Crystal & Symmetry & Case & Method & Remark & Result & experiment \\
\hline
GeSiO4 & I-4 & Sb substituting for Si, 1 in 5 & rSCAN & doubtful: it includes the strain energy of another functional's geometry & substitution energy 6.5 eV & - \\
ordered Hf$_{0.25}$Ti$_{0.75}$N & Pmmm & neutral N-site vacancy (VN) (site 2 of 3), simulation box of 32 atoms & GGA-PBEsol & - & mean outward shift of the defect site's first shell of neighbours 0.064 Å; largest shift of a host atom 0.083 Å & - \\
aluminum monophosphide & Imm2 & ε$_{biaxial}$ = -1%, strain plane (110) & HSE06 & - & calculated widest gap near the Fermi level 2.160 eV; calculated gap between filled and empty levels 2.160 eV & unstrained AlP (F-43m): band gap = 2.5 eV \\
rhombohedral antimony tritelluride & - & - & LDA & - & calculated band gap 0.0 eV & band gap = 0.3 eV (rhombohedral) \\
ZrGa$_2$(0 1 0) surface & Cmmm & t$_{film}$ = 13.0 Å & GGA-PBE & - & surface energy 1.2 J/m² & - \\
TiNbO$_4$(1 0 0) surface & Imm2 & t$_{film}$ = 7.8 Å & GGA-PBEsol & - & work function 3.4 eV & - \\
BiSbSe3 & R3m & - & PBE+D3 & doubtful: it includes the strain energy of another functional's geometry & energy of formation -0.3 eV per atom & - \\
CoCu$_2$ & - & thin (001)-oriented layer, about 11 Å thick, with silver in place of the outermost copper & GGA-PBEsol & - & net moment 0.6 μB per atom & - \\